First-principles data

- ScInN₂ (#123): DFT (PBE) (remark: without LO-TO splitting) highest-frequency Γ mode without LO–TO splitting 492 cm-1
- InGaAlP₃ (#8), at 1 GPa: DFT (PBE) (remark: without LO-TO splitting) highest-frequency Γ mode without LO–TO splitting 420 cm-1
- KAgMnS₂ (#119): PET-OMat-S (machine-learned potential) (remark: not the ground state; without LO-TO splitting) highest-frequency Γ mode without LO–TO splitting 249 cm-1
- Sn₃C₂Ge (#156): PET-OMat-S (machine-learned potential) (remark: without LO-TO splitting) highest-frequency Γ mode without LO–TO splitting 531 cm-1
- Sb₂SeTe₂, 2D sheet: PET-OMat-S (machine-learned potential) (remark: without LO-TO splitting) highest-frequency Γ mode without LO–TO splitting 174 cm-1
- Cd4GeSiO8 (I-4): SevenNet-0 (machine-learned potential) (remark: without LO-TO splitting) highest-frequency Γ mode without LO–TO splitting 841 cm-1
- cubic strontium stannate (#221): PET-OMat-S (machine-learned potential) (remark: without LO-TO splitting) highest-frequency Γ mode without LO–TO splitting 654 cm-1
- Li₂PdAl (#216), on the lattice of Li2AgAl: DFT (PBEsol) (remark: without LO-TO splitting) highest-frequency Γ mode without LO–TO splitting 396 cm-1
- Pt₃Cu (#47): MEAM (force field) (remark: without LO-TO splitting) highest-frequency Γ mode without LO–TO splitting 186 cm-1
- cubic Li3Bi (Fm-3m): PET-OMAD-S (machine-learned potential) (remark: without LO-TO splitting) highest-frequency Γ mode without LO–TO splitting 321 cm-1
- In3GaSe4 (I-42m), +0.5% biaxial strain in the (001) plane: DFT-LDA (remark: without LO-TO splitting) highest-frequency Γ mode without LO–TO splitting 255 cm-1
- In₄SbP₃ (#215), +2.4% biaxial strain in the (001) plane, other dimensions held: GFN1-xTB (tight binding) (remark: without LO-TO splitting) highest-frequency Γ mode without LO–TO splitting 296 cm-1
- NaAgO (#216): PET-MAD-S 1.6 (machine-learned potential) (remark: without LO-TO splitting) highest-frequency Γ mode without LO–TO splitting 244 cm-1
- Na3LiCl4 (P-43m): DFT (PBE) (remark: without LO-TO splitting) highest-frequency Γ mode without LO–TO splitting 295 cm-1
- NaMgAs (P4/nmm), -2.25% biaxial strain in the (001) plane, other dimensions held: DFT (PBEsol) (remark: without LO-TO splitting) highest-frequency Γ mode without LO–TO splitting 321 cm-1
- chalcopyrite magnesium silicon phosphide (#122): DFT (PBEsol) (remark: without LO-TO splitting) highest-frequency Γ mode without LO–TO splitting 480 cm-1
- Al₂WHfN₄ (#156): PET-OMat-S (machine-learned potential) (remark: without LO-TO splitting) highest-frequency Γ mode without LO–TO splitting 750 cm-1
- thortveitite-type YDS: DFT (PBE) (remark: without LO-TO splitting) highest-frequency Γ mode without LO–TO splitting 1040 cm-1
- Ge₂Y₂Te₅ (#164): rVV10 (remark: without LO-TO splitting) highest-frequency Γ mode without LO–TO splitting 181 cm-1
- TaWSi₄ (#65), -0.75% uniaxial strain along [001]: DFT (r2SCAN) (remark: without LO-TO splitting) highest-frequency Γ mode without LO–TO splitting 407 cm-1
- platinum ditelluride (PtTe₂), 2D sheet: PET-OMAD-S (machine-learned potential) (remark: without LO-TO splitting) highest-frequency Γ mode without LO–TO splitting 188 cm-1
- cobalt antimony sulfide (CoSbS) (#198), -2.4% biaxial strain in the (001) plane, other dimensions held: DFT (PBEsol) (remark: without LO-TO splitting) highest-frequency Γ mode without LO–TO splitting 376 cm-1
- SiGe (#53), +4.5% shear strain between [100] and [010]: PW91 (remark: without LO-TO splitting) highest-frequency Γ mode without LO–TO splitting 475 cm-1; vs lab value: Si0.5Ge0.5 (diamond-type random alloy, Fd-3m): highest zone-centre phonon = 490 cm⁻¹ (film, 300 K, Raman scattering)
- Au4InBi (R3), +3% uniaxial strain along [0001]: PET-MAD-S 1.6 (machine-learned potential) (remark: without LO-TO splitting) highest-frequency Γ mode without LO–TO splitting 160 cm-1
- cadmium telluride (CdTe): DFT (r2SCAN) (remark: without LO-TO splitting) highest-frequency Γ mode without LO–TO splitting 137 cm-1; vs lab value: highest zone-centre phonon = 141 cm⁻¹ (Raman scattering)
- SnSi₃Ge₄ (#121), +3.6% shear strain between [001] and [110]: DFT (r2SCAN) (remark: without LO-TO splitting) highest-frequency Γ mode without LO–TO splitting 410 cm-1
- SrMg₂N₂ (#164), -3.6% biaxial strain in the (0001) plane: DFT (PBE) (remark: without LO-TO splitting) highest-frequency Γ mode without LO–TO splitting 494 cm-1
- Cu2HN (R3m): DFT (PBE) (remark: without LO-TO splitting) highest-frequency Γ mode without LO–TO splitting 2853 cm-1
- silicon dioxide (SiO₂) (#141), +1.5% biaxial strain in the (100) plane: DFT (PBEsol) (remark: without LO-TO splitting) highest-frequency Γ mode without LO–TO splitting 939 cm-1; vs lab value: unstrained SiO2 (rutile (stishovite), P42/mnm): highest zone-centre phonon = 967 cm⁻¹ (Raman scattering)
- TiGeO4 (F-43m), at 6 GPa: rigid-ion Morse (force field) (remark: without LO-TO splitting) highest-frequency Γ mode without LO–TO splitting 1131 cm-1
- ZrVIrSi₂ (#119): SevenNet-0 (machine-learned potential) (remark: without LO-TO splitting) highest-frequency Γ mode without LO–TO splitting 497 cm-1
- Hg₂SSe (#156): DFT-LDA (remark: without LO-TO splitting) highest-frequency Γ mode without LO–TO splitting 254 cm-1